formula  space group  case  theory  remark  result  lab value
SnHgBi₄Te₈  -  ultrathin sheet  PBEsol  doubtful  ionisation energy 5.21 eV  -
SnC  P63mc  -  PBE  -  volume 16.4 Å3/atom  -
ordered Sc₀.₅In₀.₅N  Pm, no. 6  under uniaxial strain of -1.5% in the [100] direction  PBEsol  -  longest N–X distance (X = first-shell neighbor) 2.345 Å; mean transverse strain ε_trans 0.371 %  -
Y₃In₂N₅  R3̄m, no. 166  -  PBE  -  lowest zone-centre optic mode frequency (negative when imaginary) 65.46 cm^-1; average electronic part of the relative permittivity 9.069; directionally averaged long-wavelength refractive index 3.011  -
Hg₂PCl  R3m, no. 160  -  r²SCAN  -  mean density of states in a window of roughly ±0.2 eV centred on EF 0.138 states/eV per atom  -
GaPO₄  I4̄, no. 82  -  PBE  -  CBM effective mass 0.57 m_e  -
YN  Fm3̄m, no. 225  at the lattice parameters of LuN  PET-MAD-S 1.6 (machine-learned potential)  without LO-TO splitting  top zone-centre optical mode 325 cm^-1  -
K2Au3  Immm  -  r²SCAN  -  cell parameter a 4.905 Å; lattice parameter b 5.498 Å; cell length c 10.04 Å; D_calc 8.211 g/cm³; mean nearest-neighbour distance 2.992 Å; shortest K–neighbor distance in the first coordination shell 3.364 Å  a = 4.875, b = 5.454, c = 10.004 Å (single crystal, 291 K, single-crystal X-ray diffraction, on the paper's own axes)
V2HfCN2  P3m1  -  PET-OMAD-S (machine-learned potential)  -  volume 9.6 Å3/atom  -
YBi₂O₄Cl  P4/mmm, no. 123  +0.75% (110) biaxial strain  PBEsol  -  cell parameter a 3.854 Å; cell length c 8.896 Å; D_calc 7.619 g/cm³; mean nearest-neighbour distance 2.386 Å; shortest Cl–neighbor distance in the first coordination shell 3.344 Å; longest Cl–X distance (X = first-shell neighbor) 3.854 Å  unstrained YBi2O4Cl (P4/mmm): a = 3.85, c = 8.884 Å (synchrotron powder XRD)
AlCdInO₄  R3m, no. 160  -  PBE  -  formation energy from the elements -1.85 eV/atom  -
YInN₂  R3̄m, no. 166  -  PBE  -  CBM effective mass 0.16 m_e  -
TiTaRu₂  Fm3̄m, no. 225  at 6 gigapascals  LDA+SOC  doubtful  mean density of states in a window of roughly ±0.2 eV centred on EF 0.845 states/eV per atom  -
CuInF₄  C2/m, no. 12  -2.4% (001) biaxial strain  PBEsol  -  lowest zone-centre optic mode frequency (negative when imaginary) 27.87 cm^-1  -
HfTi3O8  P2/m  -  PBE  doubtful  CBM effective mass 0.88 m_e  -
Co₂NiSi₆  P3̄m1, no. 164  -1.5% biaxial (0001) strain at constant perpendicular cell length  PBEsol  -  mean density of states in a window of roughly ±0.2 eV centred on EF 0.226 states/eV per atom; average in-plane normal stress (+ tensile, − compressive) -7.136 GPa  -